compound & symmetry & system & theory & remark & result & measured \\
\hline
Mg3Ir2PtIn3 & P-62m & neutral N interstitial, 27-atom cell & HISS & - & near-Fermi-level density of states (DOS, window half-width ≈ 0.4 eV) 0.312 states/eV per atom & - \\
Nb3WMo4 & P4/mmm & substitutional vanadium on the W site, 1 in 4 & r²SCAN+SOC & - & near-Fermi-level density of states (DOS, window half-width ≈ 0.4 eV) 0.585 states/eV per atom & - \\
YNpSb2 & P4/mmm & - & HSE06 & doubtful: the cell isn't fully relaxed & near-Fermi-level density of states (DOS, window half-width ≈ 0.4 eV) 0.115 states/eV per atom; spin polarisation of the electronic states near the Fermi level 32.84 %; highest spin moment of any atom 3.791 μB; mixing energy relative to NpSb and YSb in the Fm-3m structure -161.4 meV/atom & - \\
Ni2In3 & P-3m1 & Mg substituting for Ni, 1 in 12 & AM05 & - & near-Fermi-level density of states (DOS, window half-width ≈ 0.4 eV) 0.333 states/eV per atom & - \\
Mg4PdAg2 & R-3m & - & r2SCAN & - & near-Fermi-level density of states (DOS, window half-width ≈ 0.4 eV) 0.311 states/eV per atom & - \\
YbAgSe2 & P212121 & Hg substituting for Ag, 1 in 8 & r2SCAN & doubtful: two programs disagree under PBEsol & near-Fermi-level density of states (DOS, window half-width ≈ 0.4 eV) 2.935 states/eV per atom & - \\
SrMgCu2Si2 & C2/m & - & AM05 & - & near-Fermi-level density of states (DOS, window half-width ≈ 0.4 eV) 0.390 states/eV per atom & - \\
Fe3Ga & Cmcm & - & r2SCAN & - & near-Fermi-level density of states (DOS, window half-width ≈ 0.4 eV) 0.579 states/eV per atom; spin polarisation of the electronic states near the Fermi level -41.74 %; highest spin moment of any atom 2.511 μB & Fe3Ga (Fm-3m): ordered moment 1.7 μB (for Fe) \\
VMoSn3Te10 & Cm & - & LDA & - & near-Fermi-level density of states (DOS, window half-width ≈ 0.4 eV) 0.636 states/eV per atom & - \\
SrCuIn3 & I4mm & substitutional Zn on the Cu site, 1 in 5 & HSE06 & - & near-Fermi-level density of states (DOS, window half-width ≈ 0.4 eV) 0.335 states/eV per atom & - \\
Ca2IrPt3Si4 & C222 & substitutional Ti on the Ca site, 1 in 6 & HSE06 & - & near-Fermi-level density of states (DOS, window half-width ≈ 0.4 eV) 0.276 states/eV per atom & - \\
Y2CuO4 & Cmce & substitutional Lu on the Y site, 1 in 8 & r²SCAN+SOC & - & near-Fermi-level density of states (DOS, window half-width ≈ 0.4 eV) 0.138 states/eV per atom & - \\
CaCuF6 & R-3 & neutral Ca vacancy, 32-atom cell & HSE06 & - & near-Fermi-level density of states (DOS, window half-width ≈ 0.4 eV) 0.211 states/eV per atom; spin polarisation of the electronic states near the Fermi level 91.84 %; total magnetization of the cell 2 μB; highest spin moment of any atom 1.207 μB & - \\
Sr3La3Si4 & C2 & neutral Si vacancy (site 2 of 3), 30-atom cell & PBEsol & - & near-Fermi-level density of states (DOS, window half-width ≈ 0.4 eV) 0.675 states/eV per atom & - \\
Co3Ni5 & P2/m & neutral antisite Co on the Ni sublattice (site 1 of 3), 32-atom cell & r2SCAN & - & near-Fermi-level density of states (DOS, window half-width ≈ 0.4 eV) 0.928 states/eV per atom; spin polarisation of the electronic states near the Fermi level -71.10 %; total magnetization of the cell 37.67 μB; highest spin moment of any atom 2.006 μB & - \\
Ta2W2S3Se5 & P3m1 & neutral antisite Se on the S sublattice (site 2 of 3), 36-atom cell & optB88-vdW & - & near-Fermi-level density of states (DOS, window half-width ≈ 0.4 eV) 0.346 states/eV per atom & - \\